Computed values

formula, symmetry, case, theory, remark, result, lab value
BaGaP2O8, C2/m, "Se substituting for P, 1 in 8", r2SCAN, -, lattice constant a 8.135 Å; lattice constant b 5.201 Å; lattice constant c 7.778 Å; mean distance from the doped site to its 4 nearest neighbours 1.641 Å; change in volume per atom 0.872 %, -
Ta₂Si (ditantalum silicide), Pnma, "Co_Ta (10-fold site), 1 out of 16", PET-OMat-S (machine-learned potential), -, substitution energy 0.5 eV, -
ZnRu₅Ta₄, P4/mmm, "(110) facet, 4.5 Å thin film", LDA, doubtful: it includes the strain energy of another functional's geometry, surface energy 2.7 J/m², -
Rh₄LaMg, F4̄3m, "neutral Rh_Mg, supercell size: 24 atoms", HSEsol, -, density of states within about 0.4 eV of the Fermi level 0.723 states/eV per atom, -
Mn2Ni9Sb, P4/mmm, "neutral Sb-on-Mn antisite, 48-atom cell", PBEsol+DMFT, -, largest lasting moment of a d shell in the paramagnet 3.467 μB; largest instantaneous moment of a d shell 3.640 μB, -
Sn₃Pd₂RuMg₃, P6̄2m, -, r2SCAN+SOC, -, calculated band gap 0.0 eV, -
Cs2KRhF6, Fm-3m, -, DD-PBE0, -, calculated widest gap near the Fermi level 7.711 eV; calculated gap between filled and empty levels 7.711 eV, -
GaRhHfMg, F4̄3m, -, r2SCAN, -, lattice constant a 6.441 Å, -
Ga₂PtMgSr, Imm2, -, PBEsol, -, volume 21 Å³ per atom, -
HfZrVN3, Imm2, "(010) surface, 4.4 Å film", r2SCAN, -, surface energy 1.6 J/m², -
Cu₂HfSc₃, P4mm, "(110) facet, 4.5 Å thin film", PBEsol, -, net moment 0.1 μB per atom, -
WAg₂Se₄, I4̄2m, "freestanding sheet, 2-layer stack", HISS, -, mean electron mass 0.56 electron masses, -
GaHf₆P₂, P6̄2m, "(101̄0) facet, 6.2 Å thin film", r2SCAN, -, mean distance to the nearest neighbour 2.671 Å; distance between the film's outermost nuclei 4.625 Å; shortest distance between two atoms 2.632 Å, -
ZnTi₄GeC₂, P6̄m2, "B_C, 1 out of 8", HSE06, -, density of states within about 0.4 eV of the Fermi level 0.351 states/eV per atom, -
CrTi₄Zr₂N₇, I4/mmm, "Mn_Ti (site 1 of 2), with 12.5% manganese", PBEsol+DMFT, not the ground state, largest lasting moment of a d shell in the paramagnet 4.351 μB; largest instantaneous moment of a d shell 4.436 μB, -
MgCdZn3O5, Cm, "neutral Cd-on-Zn antisite (site 3 of 3), 30-atom cell, from the pure elements", GAM, -, defect formation energy 0.9 eV, -
Mg₃Ca, P6₃/mmc, "(101̄1) facet, 11.8 Å thin film", HSE06, -, work function 3.5 eV, -
InBP₂, R3m, "Ga_In (site 2 of 2), 1 out of 8", r2SCAN, -, lattice constant a 3.657 Å; lattice constant c 37.22 Å; mean distance from the doped site to its 4 nearest neighbours 2.319 Å; change in volume per atom -1.685 %, -
ordered W₀.₅Mo₀.₅S₂, Cmm2, "freestanding sheet, 1L", rVV10, -, cleavage energy 0.4 J/m², -
PbB2ZrO6, R-3, "Bi substituting for Pb, 1 in 7", r2SCAN, -, net spin moment of the cell 1 μB; largest spin moment on one atom 0.355 μB, -
Sn₂Rh, -, "slab cut parallel to the (101) plane, ≈11 Å thick, Sn → Pb substitution at the outermost Sn sites", PBEsol, -, work function 4.1 eV, -
Sn₂BaTe₃, P3̄m1, -, optB88-vdW, -, hole mass (harmonic mean over directions) 0.188 m_e, -
AlCu₃Ti₂, Cmmm, -, r2SCAN, -, lattice constant a 4.155 Å; lattice constant b 12.79 Å; lattice constant c 3.136 Å; density 6.247 g/cm³; mean distance to the nearest neighbour 2.550 Å; shortest distance between two atoms 2.488 Å, -
avogadrite (potassium borofluoride), Pnma, -, HSE06, -, lattice constant a 8.728 Å; lattice constant b 5.541 Å; lattice constant c 7.100 Å; density 2.435 g/cm³; mean distance to the nearest neighbour 1.624 Å; shortest distance between two atoms 1.388 Å, "a = 8.669, b = 5.486, c = 7.034 Å (293 K, synchrotron powder XRD, on the paper's own axes), density 2.498 g/cm³ (orthorhombic, 293 K)"
Au₅Ni, -, "slab cut parallel to the (100) plane, ~13 Å slab cut parallel to the {100} planes of the tetragonal parent structure", rev-vdW-DF2, -, calculated band gap 0.0 eV, -
Al₂Co₃Hf, P3̄m1, "neutral V_Co (next to 4 Al and 4 Hf), 36-atom supercell, elemental reference states", HSE06, doubtful: it includes the strain energy of another functional's geometry, defect formation energy 1.5 eV, -
W₅V₄, C2/m, "(010) facet, 4.3 Å thin film", PBEsol, -, density of states within about 0.2 eV of the Fermi level 1.444 states/eV per atom, -
VPdNi4, F-43m, -, PBEsol, -, density of states within about 0.4 eV of the Fermi level 1.022 states/eV per atom, -
ordered Sc₀.₈₇₅Al₀.₁₂₅N, Pmmm, "neutral Al_Sc (site 4 of 4), supercell size: 32 atoms", HSE06, -, calculated widest gap near the Fermi level 1.278 eV; calculated gap between filled and empty levels 1.278 eV, -
AuAgK₄Br₁₀, P4mm, -, PBEsol+D3(BJ), doubtful: it includes the strain energy of another functional's geometry, energy of formation -1.2 eV per atom, -
ThSi2-type yttrium disilicide, I4₁/amd, "Gd_Y, 1 out of 10", PBEsol, -, substitution energy -0.2 eV, -
In2Al3PAs4, Cm, "(010) surface, 4.1 Å film", HSE06, -, calculated smallest direct gap 2.585 eV, -